Within RS-DDH, Au substituting for Sb in Sb2Se2Te [R-3m] (1 in 26) (remark: doubtful: the k-mesh, or the interpolation on it, may be too coarse) is found to have a computed widest gap in the density of states around EF of 0.515 eV. Cu_Hg in RbHg2F5 [Immm] (on 1 of 10 sublattice sites) was studied in HSE06, where its computed widest gap in the density of states around EF equals 3.274 eV, its computed HOMO-LUMO energy gap ΔEHL equals 3.274 eV, its total spin magnetic moment of the cell equals 1 μ_B and its largest single-site spin moment (m_max) equals 0.817 μ_B. Within r²SCAN+D3(BJ), neutral Vac_Zn in Zn2CdTe3 [Cmc2_1] (36-atom supercell) is found to have a computed widest gap in the density of states around EF of 1.592 eV and a computed HOMO-LUMO energy gap ΔEHL of 0.000 eV. Experiment gives undoped CdSiAs2 (I-42d) a band gap of 1.55 eV. Within PBEsol, Mn_Si in chalcopyrite cadmium silicon diarsenide [I-42d] (10% Mn doping) is found to have a computed widest gap in the density of states around EF of 0.234 eV and a computed HOMO-LUMO energy gap ΔEHL of 0.000 eV. Within HSE06, Nb_Si in β-YDS (on 1 of 6 sublattice sites) is found to have a computed widest gap in the density of states around EF of 4.074 eV, a computed HOMO-LUMO energy gap ΔEHL of 2.101 eV and a total spin magnetic moment of the cell of 1 μ_B. Within HSE06, KGaCr2O8 [C2/m] is found to have a computed widest gap in the density of states around EF of 3.873 eV and a computed HOMO-LUMO energy gap ΔEHL of 3.873 eV. PbCl2-type europium dichloride was studied in DD-r²SCANH, where its computed widest gap in the density of states around EF equals 3.856 eV, its computed HOMO-LUMO energy gap ΔEHL equals 3.856 eV and its largest single-site spin moment (m_max) equals 6.947 μ_B. Sn substituting for Ga in Be2CuGaS4 [I-42m] (1 in 4) was studied in HSE06, where its computed widest gap in the density of states around EF equals 1.540 eV and its computed HOMO-LUMO energy gap ΔEHL equals 0.000 eV.